First-principles data

crystal	space group	system	theory	theoretical energy gap [eV]	experimental value
trigonal YGa4AlN6	No. 156	-	r²SCANh	3.0	-
Cs2Hg3Zr2S8	P-1	-	DFT-r2SCAN	2.4	-
wurtzite-derived Zn2PN3	-	+2% [100] uniaxial strain, lateral dimensions fixed	WC	2.5	unstrained Zn2PN3 (Cmc21): band gap = 4.2 eV (powder, N K-edge X-ray emission and absorption spectroscopy)
tetragonal MgBeGe2As4	No. 82	lattice fixed to that of MgBeSi2As4	DFT-HSE06	1.4	-
orthorhombic TaRu	No. 62	-	rev-vdW-DF2	0.0	-
tetragonal PdNiGe	No. 129	-	DFT (LDA)	0.0	-
tetragonal BaPdInSn2	No. 107	-	r²SCAN+SOC	0.0	-
orthorhombic InGa2P3	No. 36	+1.2% (100) biaxial strain	DSH	2.1	-
orthorhombic LaLuAg2Cu2Zn6	No. 44	+1.6% (010) biaxial strain	DFT-HSE06	0.0	-
monoclinic AgSr2LaSe4	No. 10	lattice fixed to that of NaSr2LaSe4	DFT (LDA)	0.8	-
hexagonal Mg2Mn3O8	No. 186	-	DFT-HSE06	3.2	-
orthorhombic Mo3WGe8	No. 71	-	DFT-r2SCAN	0.0	-